Simulation summary

## Au2ZnSiS4 [Pmn21, No. 31]
DFT-r2SCAN results
calculated band gap: 1.83 eV

## Ba2CaNbO6 [C2/m, No. 12], ε_[100] = -4.5%, uniaxial
PET-MAD-S 1.6 (machine-learned potential) results
energy relative to the unstrained cell: 14.78 meV/atom
uniaxial stress, positive in tension: -6.892 GPa

## CdZn4Se5 [R3m, No. 160], ε_biax = -0.75% in the (0001) plane
DFT-HSE06 results
strain normal to the (0001) plane: 0.490 %

## GaPOS3 [P1, No. 1]
AFQMC results
cohesive energy: 3.954 eV/atom

## Sr2Zn2Sb2O [P63/mmc, No. 194]
DFT-PBEsol results
elastic Debye temperature: 278.3 K

## Nb2FePtSn2 [I-42d, No. 122]
AK13 results
hole mass (harmonic mean over directions): 1.161 m_e

## WPtAg [P4/nmm, No. 129]
DFT-r2SCAN results
formation energy: -0.12 eV per atom

## Nb2Pd3Pt3 [C222, No. 21]
PET-MAD-S 1.6 (machine-learned potential) results
formation energy: -0.57 eV per atom

## Li2CaMgBrCl5 [P1]
PET-MAD-S 1.6+D3(BJ) (machine-learned potential) results
transverse speed of sound in a polycrystal: 2.595 km/s
elastic Debye temperature: 308.1 K

## Ge3Si2 [R-3m, No. 166], +4.5% biaxial strain in (0001), no Poisson relaxation
PET-OMAD-S (machine-learned potential) results
energy relative to the unstrained cell: 44.93 meV/atom
mean in-plane stress, positive in tension: 6.695 GPa

## 1T-HfSe2 [P-3m1], -1% uniaxial strain along [0001]
HSE06+D3(BJ) results
calculated smallest direct gap: 2.193 eV
measured: unstrained HfSe2 (1T, P-3m1): smallest direct gap 2.02 eV (reflectivity)

## GaAlP2 [R-3m], +2% biaxial strain in the (0001) plane
DFT-PBEsol results
lattice constant a: 3.914 Å
lattice constant c: 38.43 Å
density: 3.101 g/cm³
mean distance to the nearest neighbour: 2.314 Å
shortest distance from Al to its first shell of neighbours: 2.410 Å
longest distance from Al to its first shell of neighbours: 2.592 Å

## ZnCd4Se5 [I-4, No. 82]
DFT-r2SCAN results
volume: 27.5 Å³ per atom

## B2 RuAl, ε_[001] = -3.6%, uniaxial
DFT-PBEsol results
volume: 13.0 Å³ per atom
measured: unstrained RuAl (Pm-3m): volume 13.39 Å³/atom (diffraction)

## InAl4PSb4 [I-4, No. 82]
BEEF-vdW results
electron effective mass: 0.08 electron masses

## BaMgAg [I4/mmm, No. 139]
rSCAN results
volume: 32.1 Å³ per atom

## Mg2CdHg4Te7 [R3m, No. 160]
PET-OMat-S+D3(BJ) (machine-learned potential) results
volume: 34.5 Å³ per atom

## Sc3ZnN [P63/m]
MACE-MPA-0 (machine-learned potential) results
elastic constant C11: 139.2 GPa
elastic constant C12: 53.66 GPa
elastic constant C13: 8.49 GPa
elastic constant C33: 156.2 GPa
elastic constant C44: -5.71 GPa

## LaYAl2 [P4/mmm, No. 123]
DFT-HSE06 results
volume: 25.3 Å³ per atom

## Cu [R-3m, No. 166]
DFT-r2SCAN results
lattice constant a: 2.532 Å
lattice constant c: 18.55 Å
density: 9.221 g/cm³
mean distance to the nearest neighbour: 2.524 Å
measured: Cu (fcc, Fm-3m): density 8.92 g/cm³ (298 K)

## MnOsAl [P4/nmm, No. 129], ε_[100] = -1%, uniaxial
DFT-r2SCAN results
remark: without LO-TO splitting
highest zone-center phonon: 392 cm⁻¹

## SrCa5O6 [C2/m, No. 12], ε_biax = -1.5% in the (001) plane
DFT-r2SCAN results
lowest optical phonon at the zone centre (negative if imaginary): 158.5 cm⁻¹
mean electronic relative permittivity: 3.539
long-wavelength refractive index (mean over directions): 1.881

## KRbLaBiSe4 [P2/m, No. 10]
DFT-PBEsol results
bulk modulus: 35 GPa

## FrBe2BO3F2 [R32, No. 155]
rSCAN results
hole mass (harmonic mean over directions): 2.309 m_e